DFT results

Formula; Symmetry; measured; Functional; Remark; Result
HfSnS4; R3m, #160; -; HSE06+D3(BJ); -; energy of formation -0.98 eV per atom
silver thiophosphate; Pmn21, #31; band gap 2.43 eV (powder, diffuse reflectance); HSE06 hybrid DFT; -; calculated band gap 2.21 eV
Mg2InHf3Ir6; Immm; -; r2SCAN+SOC; doubtful: it includes the strain energy of another functional's geometry; energy of mixing from MgHfIr2 and InHfIr2 in the Fm-3m structure 19.90 meV/atom
NiTaSi; P-62m, #189; -; DFT (PBEsol); -; "lowest optical phonon at the zone centre (negative if imaginary) 108.2 cm⁻¹; resistivity from phonons at 300 K (in the basal plane) 196.2 μΩ cm; resistivity from phonons at 300 K (along c) 69.42 μΩ cm; electron-phonon coupling constant λ 0.638; electrons' mean free path at 300 K 2.024 nm"